compound; space group; system; functional; result; experiment
BiTe; Fm-3m; -; MS1; atomic volume 32.9 Å³/atom; volume = 33.85 Å³/atom (diffraction)
Ca2Cd3Cu2; C2/m; +1.6% biaxial strain in the (001) plane; BLYP; calculated VBM–CBM gap 0.00 eV; -